Simulation summary

As measured, Ni0.5Pt0.5 (alloy, Fm-3m) has an ordered moment of 0.28 μB (for Ni, magnetic diffuse neutron scattering). LAK predicts that L10 NiPt (P4/mmm) has a N(E) within ~0.2 eV of E_F of 0.824 states/eV per atom, an average Fermi velocity of 4.593 10⁵ m/s, a DOS spin polarization near E_F of -61.78 % and a largest local magnetic moment (spin contribution) of 1.067 μ_B.

As measured, unstrained CdS (P63mc) has a volume of 25.12 Å³/atom (diffraction). MACE-MPA-0 (machine-learned potential) gives wurtzite CdS (P63mc) (-1% biaxial strain in the (0001) plane) a cell volume per atom of 26.0 Å^3/atom.

DFT (r2SCAN) gives Cu7In4Pd (P-3m1, trigonal) (uniaxial [11-20] strain of +0.5%) a N(E) within ~0.4 eV of E_F of 0.219 states/eV per atom.

DFT (r2SCAN) predicts that Cd4MnS5 (R3m, rhombohedral) has a largest local magnetic moment (spin contribution) of 4.384 μ_B.

MACE-MPA-0 (machine-learned potential) gives ordered HfSn0.5Si0.5O4 (Cmm2, orthorhombic) an E_form of -2.91 eV per atom.

GFN1-xTB (tight binding) predicts that Mo3ReS8 (Pmm2, orthorhombic) (remark: doubtful: it relaxed to a cell whose proportions differ from the given one's by over 8%; without LO-TO splitting) has a maximum zone-center phonon frequency (no LO-TO splitting) of 402 1/cm.

DFT (PBE) gives CoGeNiSi (Pmn2_1, orthorhombic) (-1.2% (001) biaxial strain) a N(E) within ~0.2 eV of E_F of 0.395 states/eV per atom, an E(ε) − E(0) of 3.266 meV per atom and a mean in-plane stress σ_∥ (positive = tensile) of -3.368 GPa.

PBE+D2 predicts that ordered MoS1.5Se0.5 (P3m1, trigonal) (uniaxial [0001] strain of -2%) has a hole conductivity effective mass (directional harmonic mean) of 0.684 m₀.

Measurements on unstrained AsGa (zincblende, F-43m) find a band gap of 1.42 eV (300 K, spectroscopic ellipsometry). DFT (PBE) gives zinc-blende AsGa (F-43m, cubic) (-1% (110) biaxial strain) a calculated minimum direct band gap of 0.546 eV.

r2SCAN+D3(BJ)-ATM gives Hg2MgS2Se (P3m1, trigonal) a cell volume per atom of 25.7 Å^3/atom.

PET-OMat-S+D3(BJ) (machine-learned potential) gives Al3As2P (P6_3mc, hexagonal) an E_form of -0.45 eV per atom.

DFT (PBEsol) predicts that YbHfWO6 (P4mm) (remark: 4f levels left out) has a calculated minimum direct band gap of 0.512 eV.

PET-OMAD-S (machine-learned potential) predicts that Al2As2GaSb (P3m1, trigonal) has a bulk elastic modulus of 59 GPa.

DFT (PBEsol) predicts that Sr3FeIrO6 (R-3c) has a mass density of 6.935 g cm⁻³, a nearest-neighbor distance averaged over all atoms of 2.158 Å, a lattice constant a of 9.549 Å, a lattice parameter c of 11.04 Å and an average distance from the Fe site to its 6 nearest neighbors of 2.112 Å.

DFT (r2SCAN) predicts that AgIn (P3m1) (+2.4% biaxial strain in the (0001) plane, other dimensions held) has a nearest-neighbor distance averaged over all atoms of 2.959 Å, a shortest bond length from In to its first coordination sphere of 2.980 Å and a longest In–neighbour distance in the first coordination sphere of 3.297 Å.

As measured, Cl4K2Pd (P4/mmm) has a volume of 28.77 Å³/atom (diffraction). DFT (r2SCAN) predicts that Cl4K2Pd (P4/mmm, tetragonal) has a cell volume per atom of 29.1 Å^3/atom.